formula & symmetry & case & experiment & theory & remark & result \\
\hline
cubic LiSiB(331) slab & #216 & - & - & r2SCAN meta-GGA & may be polar & specific surface energy 1.81 J m⁻² \\
monoclinic UReB4 & #10 & - & - & r2SCAN meta-GGA & - & G 207 GPa; Young modulus 485 GPa \\
Cs10As2S3 & P4/mmm & - & - & HSE06+D3 & - & computed energy gap 0.69 eV \\
monoclinic GeSeS & #14 & - & - & DD-RSH-CAM with spin-orbit coupling & - & computed Eg^dir − Eg (DD-RSH-CAM) 0.18 eV \\
tetragonal La3Co4Si4Cl & #119 & - & - & r2SCAN meta-GGA & - & enthalpy of formation -0.89 eV per atom \\
rhombohedral ordered ScSe0.5S0.5(10-17) slab & #166 & - & - & DFT-LDA & - & specific surface energy 0.98 J m⁻² \\
orthorhombic Ca2Pd5Cu5(001) slab & #47 & - & - & r2SCAN meta-GGA & - & r²SCAN adsorption energy of F -2.09 eV \\
Sr3(BO3)2 & R-3c & - & - & an estimate of Ce³⁺'s light (PBEsol ΔSCF and a learned potential's force constants, scaled to measurement) & - & predicted energy of the 5d–4f luminescence of Ce³⁺ 3.13 eV \\
triclinic Sr4YBi2AlO12 & #2 & - & - & r2SCAN+rVV10 & - & B0 140 GPa \\
orthorhombic Li2ZnGeS4 & #31 & - & - & HSE06 hybrid DFT & - & magnetic moment 0.00 μB/atom \\
monoclinic NaNi2AlO6(001) slab & #12 & without spin polarization & - & r2SCAN meta-GGA & - & specific surface energy 0.47 J m⁻² \\
monoclinic BiVWO7 & #4 & - & - & r2SCAN+rVV10 & - & crystallographic density Dx 7.50 g cm⁻³; ΔE vs. competing phases 106 meV per atom; crystal binding energy relative to isolated atoms 5.71 eV per atom \\
monoclinic PdHf18Sn5O48 & #5 & - & - & r2SCAN meta-GGA & - & B0 190 GPa \\
orthorhombic NdCu3Ni4O12 & #71 & - & - & r2SCAN meta-GGA & the crystal is unstable & reaction energy for O2 evolution -2.95 eV per molecule \\
Mg2Cd2TeSe3 & C2 & - & - & r2SCAN+rVV10 & - & computed energy gap 1.97 eV \\
hexagonal YbAl26B54 & #191 & - & - & r2SCAN meta-GGA & - & enthalpy of formation -0.06 eV per atom \\
monoclinic Fe2Ti3O9 & #15 & - & - & r2SCAN meta-GGA & - & V/N 10.3 Å³/atom \\
triclinic Li4BeO3 & #2 & - & - & GW (G₀W₀@r2SCAN) & - & computed energy gap 8.33 eV \\
tetragonal Ga3IO8 & #113 & - & - & HSE06 hybrid DFT & - & computed energy gap 1.53 eV \\
trigonal Ga2HfS4 & #156 & - & - & r2SCAN+rVV10 & - & magnetic moment 0.00 μB/atom \\
hexagonal Sc2TaN3 & #194 & dilute limit of O doping & - & r2SCAN meta-GGA & - & ΔH_sol(O on N site) -5.33 eV; solution energy of O on the N site at saturation 0.35 eV; change in supercell volume on replacing one nitrogen atom with oxygen -0.5 Å3 \\
GaAs3O9 & Cc & - & - & HSE06 hybrid DFT & - & computed minimum direct band gap 4.62 eV; bandgap calculated with spin–orbit coupling (SOC) 4.62 eV \\
cubic ordered Mg0.5Zn0.5O & #227 & - & - & r2SCAN meta-GGA & - & crystallographic density Dx 5.31 g cm⁻³; ΔE vs. competing phases 50 meV per atom; crystal binding energy relative to isolated atoms 4.47 eV per atom \\
orthorhombic Rb2BiNbO6 & #38 & - & - & r2SCAN meta-GGA & - & magnetic moment 0.00 μB/atom \\
tetragonal CuGa4As3Te2 & #119 & - & - & r2SCAN+rVV10 & - & V/N 24.2 Å³/atom \\
monoclinic Mg5W2N7 & #12 & - & - & a learned potential, on a structure that the potential relaxed and DFT didn't & - & MLIP-relaxed volume (no DFT relaxation) 10.04 Å³/atom; energy of formation ΔEf from a machine-learned interatomic potential at the geometry optimized with that potential rather than DFT -0.848 eV per atom; MLIP energy above competing phases (MLIP-relaxed structure, no DFT relaxation) 93 meV per atom \\
trigonal Ni9Pd4SiTe25(0001) slab & #143 & - & - & the study of adsorption in HSE06 (starting from r2SCAN's structures) & on one of two sides that nearly tie & HSE06 adsorption energy of H -0.39 eV; E_ads(H) − E_ads(S) (HSE06) 0.10 eV \\
tetragonal Ti3SnO8 & #115 & - & - & r2SCAN meta-GGA & - & magnetic moment 0.00 μB/atom \\
Sr6Ga2O8(NH2)F & C2 & (112) surface & - & r2SCAN meta-GGA & may be polar & specific surface energy 0.87 J m⁻² \\
Ag3SF & P-1 & (100) surface & - & r2SCAN meta-GGA & on (100), next to Ag and F & dissociative adsorption barrier of gas-phase H2 (r2SCAN) 0.18 eV; r2SCAN E_act for H2_ads dissociation 0.34 eV; TS energy for H2 bond scission calculated with the r2SCAN meta-GGA 0.18 eV; r2SCAN final-state (FS) energy of H2 split into neighbouring adsorbates 0.11 eV \\
K2TeO4 & Pbcn & - & K2TeO4 (Pnma): volume 18.52 Å³/atom (diffraction) & r2SCAN meta-GGA & - & V/N 15.9 Å³/atom \\
hexagonal Re3B4(20-21) slab & #194 & - & - & r2SCAN meta-GGA & - & specific surface energy 3.52 J m⁻² \\